DFT results

GaAlO₃ (No. 33)
functional: G0W0 with spin-orbit coupling
theoretical band gap: 6.3 eV
observed: GaAlO3 (alloy, R-3c): band gap = 6.45 eV (film, XPS energy-loss onset)

CsB₂PO₆ (No. 33)
functional: r2SCAN
theoretical band gap: 5.9 eV